crystal	space group	case	method	remark	result	measured
Ta₃Nb₂VN₆	P6̄	-	r2SCAN	-	density of states within about 0.4 eV of the Fermi level 0.152 states/eV per atom	-
PbGeSb₂TeSe₄	Cm	-	HSE06@PBE	-	calculated band gap 0.43 eV	-
SnGe	Pmma	pressure: 6 GPa	PBEsol	doubtful	density of states within about 0.2 eV of the Fermi level 0.066 states/eV per atom	-
CoNiCu2	Pmm2	+1% uniaxial strain along [100]	PBE	-	longest distance from Cu to its first shell of neighbours 2.645 Å	-
InGaP₂	R3̄m	-	PW91+SOC	-	calculated band gap 0.00 eV	InGaP2 (phase not stated): band gap = 1.83 eV (p-type layer in tandem cell)
Na₂O	Pnma	uniaxial [100] strain of +2%	r2SCAN	-	energy relative to the unstrained cell 1.412 meV/atom; uniaxial stress, positive in tension 1.750 GPa	-
GaAlO₃	R3	+2.25% biaxial strain parallel to (0001), zero out-of-plane strain	PBE	-	energy relative to the unstrained cell 14.80 meV/atom; mean in-plane stress, positive in tension 10.64 GPa	-
Fe₃Si	Fm3̄m	-	PBEsol	-	formation energy -0.39 eV/atom	formation enthalpy = -93.8 kJ/mol (298 K)
Zn₄SeTe₃	P4mm	-	MACE-MPA-0 (machine-learned potential)	doubtful: it includes the strain energy of another functional's geometry	formation energy -0.38 eV/atom	-
EuZn₂CSe	P3m1	-1% isotropic strain within the (0001) plane	MACE-MPA-0 (machine-learned potential)	-	volume 17.7 Å³/atom	-
SrSc₂TiO₆	R32	-	HSE06	-	calculated smallest direct gap 3.615 eV	-
Ag3NO4	P-43n	-	PBE	doubtful	formation energy 0.07 eV/atom	-
GeSi₅	I4̄m2	-	PET-OMAD-S (machine-learned potential)	without LO-TO splitting	highest zone-center phonon frequency 492 cm-1	-
rock-salt ScN	Fm-3m	-3.6% uniaxial strain along [110]	PET-OMat-S (machine-learned potential)	-	energy relative to the unstrained cell 18.62 meV/atom; uniaxial stress, positive in tension -14.68 GPa	-
Co₂PtPd	P4mm	-1.2% isotropic strain within the (110) plane	PBE	-	strain normal to the (110) plane 1.300 %	-
TiO₂-B	-	uniaxial [010] strain of +2.4%	LDA	-	calculated band gap 2.67 eV	TiO2 (TiO2 (B), C2/m): band gap = 3.0 eV (n-type)
Ta₃Nb₃AsP₅	Cm	uniaxial [001] strain of -2.4%	PBEsol	-	volume 15.6 Å³/atom	-
TiTaGe₂Si₂	F222	-	PET-OMat-S (machine-learned potential)	-	shear modulus (Hill average) 99.45 GPa; Young's modulus (Hill average) 242.2 GPa; Poisson's ratio (Hill average) 0.218; longitudinal speed of sound in a polycrystal 5.970 km/s; transverse speed of sound in a polycrystal 3.586 km/s; elastic Debye temperature 474.7 K	-
ReMoS₄	-	2D slab, lattice parameters set to ReMoSe₄ values	r2SCAN	-	density of states within about 0.2 eV of the Fermi level 0.283 states/eV per atom; spin polarisation near the Fermi level 22.00 %; largest spin moment on one atom 0.428 μB	-
pyrophanite (MnTiO3)	R-3	-	rev-vdW-DF2+U	-	largest spin moment on one atom 4.591 μB	ordered moment = 4.529 μB (for Mn, 5 K, neutron powder diffraction)
chalcopyrite AgAlSe2	I-42d	-3% biaxial strain in the (100) plane	PBE	-	energy relative to the unstrained cell 8.145 meV/atom; mean in-plane stress, positive in tension -1.731 GPa	-
PbBrI	P3m1	-	LDA	-	bulk modulus 20 GPa	-
ZrSnS₂Se₂	C2	uniaxial [010] strain of -3%	PET-OMat-S (machine-learned potential)	-	energy relative to the unstrained cell 0.809 meV/atom; uniaxial stress, positive in tension -0.207 GPa	-
SnSSe	-	2D slab	MS2	-	ionization energy 6.37 eV	-
rock-salt AgBr	Fm3̄m	pressure: 3 GPa	GW (G0W0 from PBE)	-	calculated smallest direct gap 3.915 eV	AgBr (phase not stated) at ambient pressure: smallest direct gap = 4.44 eV (4.2 K, exciton peak plus binding energy, optical absorption)
Ga₃AlN₂P₂	P3m1	-	PET-OMat-S (machine-learned potential)	-	elastic constant C44 48.60 GPa; Poisson's ratio (Hill average) 0.264; Vickers hardness (empirical estimate) 8.897 GPa; longitudinal speed of sound in a polycrystal 6.542 km/s; transverse speed of sound in a polycrystal 3.705 km/s; elastic Debye temperature 489.1 K	-
ZnS₂	Pa3̄	-	PET-MAD-S 1.6 (machine-learned potential)	-	lowest optical phonon at the zone centre (negative if imaginary) 78.70 cm⁻¹	-
Mo2S3Se	Pmn21	-3% biaxial strain in the (010) plane	PBE+D3(BJ)	-	energy relative to the unstrained cell 29.20 meV/atom; mean in-plane stress, positive in tension -8.920 GPa	-
NbWS₄	P6̄m2	+1% isotropic strain within the (0001) plane	LDA	-	density of states within about 0.2 eV of the Fermi level 0.437 states/eV per atom	-
La₂CrNiO₆	Fm3̄m	-	MACE-MPA-0 (machine-learned potential)	-	lowest optical phonon at the zone centre (negative if imaginary) -218.2 cm⁻¹	-
Li₂TaNbO₆	R3̄	-1.2% isotropic strain within the (0001) plane	PBEsol	-	lattice constant a 5.104 Å; lattice constant c 13.85 Å; density 6.119 g/cm³; mean distance to the nearest neighbour 1.965 Å; shortest distance from Nb to its first shell of neighbours 1.975 Å; longest distance from Nb to its first shell of neighbours 1.975 Å	-
14H-SiC	-	uniaxial [11̄00] strain of -1.6%	PET-OMat-S (machine-learned potential)	-	energy relative to the unstrained cell 3.911 meV/atom; uniaxial stress, positive in tension -7.444 GPa	-